DFT results

Q: What does r2SCAN+rVV10 give for Li4CoMn2N3 (space group C2)?
A: The total magnetic moment per atom is 0.00 μ_B/atom.

Q: What does DFT-r2SCAN give for Y12Pd2In3 (space group I4/mmm)?
A: The total magnetic moment per atom is 0.09 μ_B/atom.

Task: estimate the DFT-r2SCAN result for BeB3O5F (space group Pc, no. 7).
Answer: calculated energy band gap 7.38 eV

Task: estimate the DD-r2SCANH with spin-orbit coupling result for LiSrScF6 (space group P2_1/c, no. 14).
Answer: DD-r²SCANH direct–fundamental gap difference Eg,dir − Eg 0.00 eV

Task: estimate the DFT-r2SCAN result for PtIrO4 (space group P2/m).
Answer: largest atomic magnetic moment 0.36 μB, saturation magnetic polarisation Js 0.00 T, magnitude of the spin polarization at the Fermi level 0.0 % and energy gain of the FM state over the most stable alternative spin configuration -8 meV per magnetic atom

Q: What does DFT-PBE give for TiFeH2 (space group Cmmm)?
A: The shear elastic modulus is 80 GPa and the Young's modulus is 207 GPa.

Q: What does DFT-PBEsol give for RbSmTe2 (space group R-3m, no. 166)?
A: The Hubbard-I promotion energy of an f electron into empty conduction states is 6.6 eV.

Task: estimate the DFT-r2SCAN result for SmAg2Sn2 (space group I4/mmm, no. 139).
Answer: heat of formation -0.37 eV/atom

Task: estimate the r2SCAN+rVV10 result for LiLaBi2 (space group P4/nmm).
Answer: heat of formation -0.90 eV/atom

Q: What does DFT-r2SCAN give for MnNbO4 (space group P2_1/c, no. 14)?
A: The largest atomic magnetic moment is 3.17 μB, the saturation magnetic polarisation Js is 0.00 T and the energy gain of the FM state over the most stable alternative spin configuration is -27.3 meV per magnetic atom.

Task: estimate the DFT-r2SCAN result for K2B12H12 (space group Fm-3, no. 202).
Answer: average volume per atom 11.3 Å³ per atom
In the lab, it shows a volume of 11.55 Å³/atom (diffraction).

Task: estimate the DFT-r2SCAN result for MnAuIn (space group F-43m).
Answer: heat of formation -0.22 eV/atom

Task: estimate the DFT-PBE result for Li2TiN2 (space group P-3m1, no. 164).
Answer: calculated density 3.35 g/cm3 and cohesion energy 4.86 eV/atom

Task: estimate the DFT-r2SCAN result for KEu2F7 (space group Cmmm, no. 65).
Answer: average volume per atom 18.2 Å³ per atom

Q: What does DFT-PBE give for TiNi5 (space group P6/mmm, no. 191)?
A: The largest atomic magnetic moment is 0.28 μB, the saturation magnetic polarisation Js is 0.17 T, the magnitude of the spin polarization at the Fermi level is 25 % and the energy gain of the FM state over the most stable alternative spin configuration is 2.8 meV per magnetic atom.

Q: What does r2SCAN+rVV10 give for Tl4YAgTe4 (space group P2_1/m, no. 11)?
A: The calculated smallest direct gap is 1.36 eV.

Q: What does DFT-r2SCAN give for Li3Ir (space group Fm-3m, no. 225)?
A: The calculated density is 6.80 g/cm3, the formation energy ΔEcp relative to the most competing phases is 271 meV/atom, the cohesion energy is 2.89 eV/atom and the total density of states (TDOS) at EF is 0.16 per eV per atom.

Q: What does DFT-PBE give for CePt3Be6 (space group P63/m)?
A: The heat of formation is -0.64 eV/atom.

Q: What does DFT-r2SCAN give for YPtGa2 (space group Cmcm, no. 63)?
A: The average volume per atom is 18.3 Å³ per atom.

Task: estimate the optB86b-vdW result for Ti2CuAg (space group Pmma, no. 51).
Answer: calculated energy band gap 0.00 eV

Q: What does DFT-r2SCAN give for Na2Mn2SbAs (space group P4mm)?
A: The largest atomic magnetic moment is 4.03 μB, the saturation magnetic polarisation Js is 0.00 T and the energy gain of the FM state over the most stable alternative spin configuration is -382 meV per magnetic atom.

Task: estimate the DFT-HSE06 result for NaScIn2F6 (space group Fm-3m, no. 225).
Answer: calculated smallest direct gap 4.26 eV

Task: estimate the r2SCANh result for Ni2O3 (space group R-3, no. 148).
Answer: largest atomic magnetic moment 1.61 μB, saturation magnetic polarisation Js 0.00 T and energy gain of the FM state over the most stable alternative spin configuration -6 meV per magnetic atom

Q: What does DFT-HSE06 give for AgYTe2 (space group P3m1, no. 156)?
A: The calculated energy band gap is 1.78 eV.